Computed values

At the DFT-PBE level, Al2PAs (P3m1) (on the lattice of Ga2PAs) shows a calculated minimum direct energy gap of 1.774 eV. At the DFT-PBE level, GaBiO4 (P3121) ((0001) plane strained biaxially by +3%) shows an a-axis length of 5.458 Å, a c-axis length of 12.37 Å, a density ρ of 5.350 g/cc, an average nearest-neighbor distance of 1.893 Å, a shortest Bi–neighbor distance in the first coordination shell of 2.026 Å and a maximum distance from Bi to its first-shell neighbors of 2.039 Å. According to DFT-PBE, W2MoO9 (P4/mmm) (at 5 GPa) has a (V − V0)/V0 of -2.105 %. At the DFT-PBEsol level, AlBiO4 (P3221) (using the AlSbO4 cell parameters) (remark: doubtful) shows a harmonic mean of the directional hole effective masses of 5.391 mₑ. According to DFT-PBEsol, PbCaHf2O6 (Pmm2) (remark: doubtful) has a calculated minimum direct energy gap of 3.573 eV. At the DFT (LDA) level, SnGeSb2Te5 (Cm) ((010) plane strained biaxially by +2%) (remark: doubtful) shows a total energy per atom referenced to zero strain of 6.212 meV per atom. According to PET-OMat-S (machine-learned potential), Co7Pd3 (P3m1) (-0.5% uniaxial strain along [1-100]) has a total energy per atom referenced to zero strain of 0.227 meV per atom and a uniaxial tensile stress (negative in compression) of -1.168 GPa. According to DFT-PBEsol, rock salt lutetium monotelluride (Fm-3m) has a D(E) averaged from about 0.2 eV below to about 0.2 eV above EF of 0.540 states/eV per atom and a ⟨vF⟩ of 8.298 10⁵ m/s. At the DFT-r2SCAN level, Sr4Nb2O9 (P-3m1) (on the lattice of Ba4Nb2O9) (remark: doubtful) shows a harmonic mean of the directional hole effective masses of 2.037 mₑ. According to Vashishta (force field), α-quartz silica ((0001) plane strained biaxially by +1.2%) has a total energy per atom referenced to zero strain of 0.840 meV per atom and an avg. in-plane stress (+ = tension) of 0.873 GPa. According to DFT-PBE, CoCd2Ga2 (I41/amd) has a cell volume per atom of 18.7 Å³/atom. According to revTPSS, CsLuSn2O6 (Amm2) (at 1.5 GPa) has a CBM effective mass of 0.20 mₑ. At the DFT-PBEsol level, AlNO4 (I-4) shows a stiffness matrix element C33 of 65.77 GPa and a stiffness matrix element C44 of 33.12 GPa. According to PET-OMat-S (machine-learned potential), HfAlB4 (Pmmm) has a VRH shear modulus G of 137.5 GPa and an isotropic Young's modulus in the Voigt–Reuss–Hill (VRH) scheme of 335.4 GPa. According to DFT-PBEsol, Sr2ZrPbO6 (Amm2) (at a pressure of 2 GPa) has an a-axis length of 8.299 Å, a lattice parameter b of 5.893 Å, a c-axis length of 5.925 Å, a density ρ of 6.529 g/cc, an average nearest-neighbor distance of 2.166 Å and an average nearest-neighbor distance at the 6-coordinate Pb site of 2.110 Å. According to PBE+D3(BJ), VWSe4 (P-6m2) (using the TaWSe4 cell parameters) has a D(E) averaged from about 0.2 eV below to about 0.2 eV above EF of 0.215 states/eV per atom, a near-EF spin polarization of -42.05 % and a maximum local spin moment of 0.871 μ_B. At the DFT-PBE level, Mo4Cr4CN7 (P3m1) (+1% biaxial strain in the (0001) plane) (remark: doubtful) shows a D(E) averaged from about 0.4 eV below to about 0.4 eV above EF of 0.599 states/eV per atom, a total energy per atom referenced to zero strain of 3.755 meV per atom and an avg. in-plane stress (+ = tension) of 6.434 GPa. According to SCAN, La2MnAlO6 (P4/mmm) (at 16 GPa) has a D(E) averaged from about 0.2 eV below to about 0.2 eV above EF of 0.191 states/eV per atom and a maximum local spin moment of 3.059 μ_B. According to DFT-PBEsol, ScInN2 (Pmm2) (+1.5% biaxial strain in the (001) plane) has a cell volume per atom of 12.2 Å³/atom. At the DFT-PBE level, Sn2GeSi4 (R3m) ((0001) plane strained biaxially by +1%) shows an a-axis length of 4.143 Å, a c-axis length of 71.45 Å, a density ρ of 3.962 g/cc, an average nearest-neighbor distance of 2.483 Å, a shortest Sn–neighbor distance in the first coordination shell of 2.572 Å and a maximum distance from Sn to its first-shell neighbors of 2.761 Å. According to DFT-PBEsol, theta-tantalum nitride ((0001) plane strained biaxially by +0.5%) has a D(E) averaged from about 0.2 eV below to about 0.2 eV above EF of 0.036 states/eV per atom, a total energy per atom referenced to zero strain of 1.298 meV per atom and an avg. in-plane stress (+ = tension) of 4.064 GPa. According to DFT-PBEsol, B20 PtAl (P213) has a formation energy of -1.06 eV atom⁻¹. When PtAl (P213) is measured, the formation enthalpy is -199.9 kJ/mol (quoted from the de Boer and Pretorius compilations). According to HSE06@PBE, In2GaAlO6 (R3) ((0001) plane strained biaxially by -1.5%) has a calculated band gap Eg of 3.93 eV. At the optB86b-vdW level, ScAlN2 (P4/mmm) shows a calculated band gap Eg of 0.70 eV.